* Sb₄O₂S₂TeSe (No. 2), P1̄ chemical order, 100% hetero-pairs: r²SCAN+D3(BJ) volumetric mass density 5.530 g/cm^3, mean NN distance 2.332 Å, cell length a 6.116 Å, cell parameter along the b axis 8.184 Å, unit-cell parameter c 10.78 Å
* ScBN₂ (No. 160): HSE06 volumetric mass density 3.490 g/cm^3, mean NN distance 1.700 Å, cell length a 3.006 Å, unit-cell parameter c 15.29 Å, average nearest-neighbor distance at the 4-coordinate Sc site 2.013 Å
* Sc4SiGe3 (P-1), P-1 order with 50% unlike pairs: r²SCAN volumetric mass density 4.689 g/cm^3, mean NN distance 2.655 Å, cell length a 6.575 Å, cell parameter along the b axis 6.577 Å, unit-cell parameter c 8.027 Å
* Mn₂Mo (No. 194): GGA-PBEsol volumetric mass density 9.526 g/cm^3, mean NN distance 2.429 Å, cell length a 4.652 Å, unit-cell parameter c 7.658 Å, average nearest-neighbor distance at the 6-coordinate Mn site 2.344 Å
* YB₂C (No. 51): GGA-PBEsol volumetric mass density 4.664 g/cm^3, mean NN distance 1.731 Å, cell length a 6.067 Å, cell parameter along the b axis 3.492 Å, unit-cell parameter c 4.119 Å, average nearest-neighbor distance at the 16-coordinate Y site 2.740 Å
* C₅FeS₅ (No. 15): r²SCAN+rVV10 volumetric mass density 1.857 g/cm^3, mean NN distance 1.564 Å, cell length a 13.31 Å, cell parameter along the b axis 7.455 Å, unit-cell parameter c 10.70 Å, β angle of the conventional unit cell 111.5 degrees
* AgCdInSe3 (Cc): HSE06 volumetric mass density 5.543 g/cm^3, mean NN distance 2.601 Å, cell length a 7.507 Å, cell parameter along the b axis 12.95 Å, unit-cell parameter c 7.509 Å, β angle of the conventional unit cell 110.2 degrees
* Y₂AuCu (No. 26): r²SCAN volumetric mass density 7.983 g/cm^3, mean NN distance 2.862 Å, cell length a 4.584 Å, cell parameter along the b axis 5.499 Å, unit-cell parameter c 7.235 Å, average nearest-neighbor distance at the 7-coordinate Y site 3.012 Å
* CuAgSbO₃ (No. 7): GGA-PBEsol volumetric mass density 7.205 g/cm^3, mean NN distance 1.987 Å, cell length a 5.982 Å, unit-cell parameter c 10.22 Å, β angle of the conventional unit cell 119.3 degrees
* Ba₂Pd₂SeS₃ (No. 5): r²SCAN volumetric mass density 5.178 g/cm^3, mean NN distance 2.580 Å, cell length a 15.70 Å, cell parameter along the b axis 6.905 Å, unit-cell parameter c 10.80 Å, β angle of the conventional unit cell 133.5 degrees
* CdGd₃O (No. 166): GGA-PBEsol volumetric mass density 9.166 g/cm^3, mean NN distance 2.583 Å, cell length a 6.737 Å, unit-cell parameter c 8.299 Å, average nearest-neighbor distance at the 12-coordinate Cd site 3.375 Å
* PdPb₄ (No. 68): GGA-PBEsol volumetric mass density 11.59 g/cm^3, mean NN distance 2.856 Å, cell length a 6.706 Å, cell parameter along the b axis 12.10 Å, unit-cell parameter c 6.608 Å, average nearest-neighbor distance at the 2-coordinate Pb site 2.882 Å
* HfNb₁₁ (No. 71): r²SCAN volumetric mass density 9.084 g/cm^3, mean NN distance 2.819 Å, cell length a 4.689 Å, cell parameter along the b axis 9.402 Å, unit-cell parameter c 9.954 Å, average nearest-neighbor distance at the 8-coordinate Hf site 2.927 Å
* PtCuO2 (R-3m): r²SCAN volumetric mass density 10.92 g/cm^3, mean NN distance 1.956 Å, cell length a 2.912 Å, unit-cell parameter c 18.05 Å, average nearest-neighbor distance at the 6-coordinate Cu site 1.989 Å
* CsKGe₂H₆ (No. 6): HSE06 volumetric mass density 2.673 g/cm^3, mean NN distance 1.895 Å, cell length a 5.050 Å, cell parameter along the b axis 5.764 Å, unit-cell parameter c 7.335 Å, β angle of the conventional unit cell 109.8 degrees
* Pb₄Zn₄S₇Se (No. 156): r²SCAN volumetric mass density 5.447 g/cm^3, mean NN distance 2.509 Å, cell length a 3.935 Å, unit-cell parameter c 31.68 Å, average nearest-neighbor distance at the 4-coordinate Zn site 2.385 Å
* B₂Al₃P₅ (No. 160): r²SCAN volumetric mass density 2.523 g/cm^3, mean NN distance 2.136 Å, cell length a 3.603 Å, unit-cell parameter c 45.23 Å, average nearest-neighbor distance at the 4-coordinate B site 2.121 Å
* RhZn₇ (No. 225): GGA-PBEsol volumetric mass density 8.562 g/cm^3, mean NN distance 2.679 Å, cell length a 7.576 Å, average nearest-neighbor distance at the 12-coordinate Zn site 2.679 Å
* ZrNbCAs (No. 156): r²SCAN volumetric mass density 7.356 g/cm^3, mean NN distance 2.385 Å, cell length a 3.395 Å, unit-cell parameter c 24.52 Å
* Ta₂PdSb₃ (No. 115): r²SCAN volumetric mass density 11.32 g/cm^3, mean NN distance 2.830 Å, cell length a 3.833 Å, unit-cell parameter c 8.326 Å, average nearest-neighbor distance at the 9-coordinate Ta site 2.904 Å
* GdMnRuSn₂ (No. 119): GGA-PBEsol volumetric mass density 8.904 g/cm^3, mean NN distance 2.729 Å, cell length a 4.183 Å, unit-cell parameter c 11.74 Å, average nearest-neighbor distance at the 5-coordinate Sn site 2.635 Å
* ZrTa2Fe3 (P4/mmm), spins alternating (100) planes: r²SCAN volumetric mass density 11.51 g/cm^3, mean NN distance 2.648 Å
* NiIr₇ (No. 139): r²SCAN volumetric mass density 21.07 g/cm^3, mean NN distance 2.678 Å, cell length a 3.811 Å, unit-cell parameter c 15.24 Å, average nearest-neighbor distance at the 12-coordinate Ir site 2.695 Å
* HfZrGa₂ (No. 5): r²SCAN volumetric mass density 9.053 g/cm^3, mean NN distance 2.655 Å, cell length a 20.27 Å, cell parameter along the b axis 5.443 Å, unit-cell parameter c 5.443 Å, β angle of the conventional unit cell 90.00 degrees
* CdSnAsP (No. 40), C2 chemical order, 58% hetero-pairs: r²SCAN volumetric mass density 5.209 g/cm^3, mean NN distance 2.570 Å, cell length a 8.390 Å, cell parameter along the b axis 8.392 Å, unit-cell parameter c 12.21 Å
* NdOI (P4/nmm): rVV10 volumetric mass density 6.247 g/cm^3, mean NN distance 2.720 Å, cell length a 4.103 Å, unit-cell parameter c 9.070 Å, average nearest-neighbor distance at the 17-coordinate I site 3.868 Å [experimental value: a = 4.051, c = 9.172 Å]
* RbLuO₂ (No. 166): GGA-PBEsol volumetric mass density 7.575 g/cm^3, mean NN distance 2.411 Å, cell length a 3.391 Å, unit-cell parameter c 19.31 Å, average nearest-neighbor distance at the 6-coordinate Lu site 2.260 Å [experimental value: density 7.6 g/cm³, a = 3.4, c = 19.15 Å (diffraction)]
* Ag2BiGaSe4 (P-1), P-1 order: r²SCAN volumetric mass density 6.314 g/cm^3, mean NN distance 2.519 Å, cell length a 7.665 Å, cell parameter along the b axis 7.827 Å, unit-cell parameter c 8.284 Å
* cubic antiperovskite Ca₃GeO, biaxial ε_∥ = +3%, (001) plane: r²SCAN volumetric mass density 3.153 g/cm^3, mean NN distance 2.577 Å, shortest O–X distance (X in the first shell) 2.332 Å, longest O–neighbour distance in the first coordination sphere 2.428 Å, lattice strain Δd/d_0 of the (001) planes -1.099 %
* Co3In2 (P-3m1): r²SCAN volumetric mass density 8.416 g/cm^3, mean NN distance 2.522 Å, cell length a 4.106 Å, unit-cell parameter c 5.492 Å, average Co-site bond length (first coordination sphere) 2.610 Å
* NbS₂ (No. 205): r²SCAN+D3(BJ) volumetric mass density 4.681 g/cm^3, mean NN distance 2.484 Å, cell length a 6.062 Å, closest interatomic contact involving niobium 2.484 Å [experimental value: NbS2 (phase not stated): density 4.6 g/cm³]
* Au₂TeBr₆ (No. 148): rev-vdW-DF2 volumetric mass density 6.283 g/cm^3, mean NN distance 2.593 Å, cell length a 6.978 Å, average nearest-neighbor distance at the 3-coordinate Au site 2.571 Å